Benchmark for C10H10F2N6O6 (P21/c)

### Volume
| source | value | notes |
|---|---|---|
| r2SCAN+rVV10 | 8.89 Å³/atom | calculated |
| measured | 9.26 Å³/atom | 100 K, diffraction |